[AM05] In5PAs4 [I4/mmm, #139]: density of electronic states g(E) within roughly 0.2 eV on either side of the Fermi level = 0.531 states/eV per atom
[r²SCAN+D3(BJ)] ferrocene (C10H10Fe) [P2_1/c, #14], P = 4 GPa: frequency of the lowest Γ-point optical mode (negative values denote imaginary frequencies) = 69.78 1/cm
[Stillinger-Weber (force field)] HgZn3S4 [Amm2, #38], ordered, space group Ima2: relative energy E_rel (reference: P-43m ordering) = 5.031 meV atom⁻¹
[DD-r²SCANH] C16F8I2 [P2_1/c, #14], P = 4 GPa: theoretical E_gap = 3.50 eV
[WC] δ′-dititanium nitride: cell volume per atom = 12.4 A^3/atom; vs observed: volume 12.58 Å³/atom (diffraction)
[PET-OMat-S (machine-learned potential)] Rh3CuZn4 [Cmcm, #63]: cell volume per atom = 13.6 A^3/atom
[BEEF-vdW] FeCu2 [P21/m] (remark: not the ground state): density of electronic states g(E) within roughly 0.4 eV on either side of the Fermi level = 1.007 states/eV per atom, maximum spin magnetic moment on a single atom = 2.494 μB
[r2SCAN meta-GGA] Mg2Y2MnS6 [C2/m, #12]: magnetic moment = 0.45 μB per atom
[DFT (PBEsol)] Mg2AsN3 [Cmc21], +3.38% shear strain between [100] and [001]: median energy of optical excitations = 7.483 eV, strain energy Es = 3.373 meV atom⁻¹, stress in shear = 2.641 GPa
[r2SCAN meta-GGA] AlPb2NbO6 [Amm2, #38]: theoretical density = 8.505 g/cm^3, mean nearest-neighbour distance = 2.035 Å, cell parameter a = 7.817 Å, b = 5.604 Å, c-axis length = 5.618 Å, average of the 6 shortest interatomic distances from the Al site = 1.966 Å
[DFT (PBEsol)] CsIBr [Cm]: E_form = -1.33 eV per atom
[AM05] Cu9InSn2 [P-6m2], on the lattice of Ag9InSn2: density of electronic states g(E) within roughly 0.4 eV on either side of the Fermi level = 0.341 states/eV per atom
[MACE-MPA-0 (machine-learned potential)] RuPd3GeSi3 [R3, #146]: Hill shear modulus = 49.18 GPa, E_Hill = 127.3 GPa, elastic modulus C11 = 169.5 GPa, elastic modulus C12 = 67.15 GPa, elastic modulus C13 = 66.82 GPa, elastic modulus C33 = 189.7 GPa
[WC] Ti2Rh2Co2ZnAl [P-4m2, #115] (remark: doubtful: it includes the strain energy of another functional's geometry): E_form = -0.68 eV per atom
[DFT (PBEsol)] corundum-type vanadium trioxide, uniaxial strain ∥ [11-20]: +1%: density of electronic states g(E) within roughly 0.2 eV on either side of the Fermi level = 0.313 states/eV per atom, DOS spin polarization near EF = 30.80 %, maximum spin magnetic moment on a single atom = 1.015 μB; vs observed: unstrained V2O3 (R-3c): ordered moment 1.2 μB (for V)
[HSE06 hybrid DFT] Au5Sn [P2/m, #10] (remark: doubtful): E_form = -0.02 eV per atom; vs observed: Au5Sn (ζ′, hcp, R32): formation enthalpy -34.8 kJ/mol
[HSE06 hybrid DFT] Cd2SnS2Te [I4/mmm, #139]: density of electronic states g(E) within roughly 0.2 eV on either side of the Fermi level = 0.072 states/eV per atom
[SCAN0] MgAl2Se2S2 [P-4, #81]: theoretical direct band gap = 5.015 eV
[r2SCAN meta-GGA] BaSrMg2Si2 [P4mm, #99], uniaxial strain ∥ [100]: -2.4%: theoretical E_gap = 0.00 eV
[BEEF-vdW] ScNiGa [P-62m, #189]: cell volume per atom = 15.9 A^3/atom
[DFT (PBEsol)] Mg2ZnHg3O6 [C2/m, #12]: frequency of the lowest Γ-point optical mode (negative values denote imaginary frequencies) = 78.51 1/cm
[DFT-LDA] Mn3Pt [Pm-3m, #221], two-up, one-down spin sequence (remark: doubtful: it includes the strain energy of another functional's geometry): energy relative to the solution from a ferromagnetic initial guess = -75.67 meV per Mn atom
[r2SCAN meta-GGA] Ag2SiTe3 [Cm, #8], strained +2.25% in shear between [100] and [010]: density of electronic states g(E) within roughly 0.4 eV on either side of the Fermi level = 0.358 states/eV per atom, strain energy Es = 0.216 meV atom⁻¹, stress in shear = 0.099 GPa
[r2SCAN meta-GGA] TaRuFeTl [F-43m]: density of electronic states g(E) within roughly 0.2 eV on either side of the Fermi level = 0.267 states/eV per atom, ⟨vF⟩ = 1.927 10⁵ m/s, Hill shear modulus = 96.08 GPa, E_Hill = 252.0 GPa, elastic modulus C11 = 330.9 GPa, elastic modulus C12 = 168.8 GPa
[HSE06 hybrid DFT] AuAsS4 [C2/c]: E_form = 0.06 eV per atom
[r2SCAN meta-GGA] TiMo3Si2C6 [P3m1, #156]: E_form = 0.13 eV per atom
[PET-OMat-S (machine-learned potential)] Mg3Cd3Se5Te [P3m1, #156]: elastic modulus C44 = 6.20 GPa, VRH Poisson's ratio = 0.392, longitudinal wave velocity of the polycrystalline aggregate = 3.562 km s⁻¹, transverse elastic wave velocity in the polycrystal = 1.502 km s⁻¹, Debye temperature from elastic wave velocities = 163.8 K
[vdW-DF2] Al2LaSi2 [P4/mmm, #123]: E_form = -0.26 eV per atom
[r²SCAN0] TlGaSeTe [P-6m2, #187]: theoretical E_gap = 0.94 eV
[vdW-DF-cx] RbSnTe2 [I4/mcm, #140], lattice parameters set to KSnTe2 values: density of electronic states g(E) within roughly 0.2 eV on either side of the Fermi level = 0.319 states/eV per atom
[HSE06 hybrid DFT] SrTe3 [P-42_1m, #113], P = 1 GPa: theoretical direct band gap = 1.542 eV
[HSE06 hybrid DFT] HfTiMoS6 [R3] (remark: doubtful: it includes the strain energy of another functional's geometry): E_form = -1.21 eV per atom